* ZnGeN2 (P3m1): PBE+D3 cell volume per atom 11.9 A^3/atom [measured: ZnGeN2 (Pna21): volume = 11.40 Å³/atom (diffraction)]
* D019 Ti3Ga (P63/mmc): revPBE theoretical bandgap energy 0.00 eV
* PtPdSi₂ (No. 26): rev-vdW-DF2 cell volume per atom 15.2 A^3/atom
* germanium selenide, sheet, +1.6% in-plane uniaxial strain perpendicular to the shortest lattice vector, other dimensions fixed: HSE06@PBE (remark: doubtful) E_vac − E_CBM 3.61 eV
* indium arsenide, +2% strain applied along the [111] axis: HSEsol theoretical Eg^dir 0.238 eV [measured: unstrained InAs (zinc blende, F-43m): band gap = 0.36 eV]
* Nb₂MnCo₃ (No. 194): DFT-PBEsol DOS within ~0.4 eV of EF 1.300 states/eV per atom, spin polarisation of the electronic states near the Fermi level 4.27 %, maximum local spin moment 1.003 μ_B
* Sm₂YCdZn₄ (No. 166): PET-OMat-S (machine-learned potential) (remark: without LO-TO splitting) highest Γ-point phonon frequency 158 1/cm
* MnFePtAl (No. 216): DFT-PBEsol DOS within ~0.2 eV of EF 0.586 states/eV per atom, ⟨vF⟩ 1.519 10⁵ m/s, spin polarisation of the electronic states near the Fermi level 86.74 %, Hill shear modulus 85.32 GPa, polycrystalline Young's modulus (Hill) 225.8 GPa, C11 271.6 GPa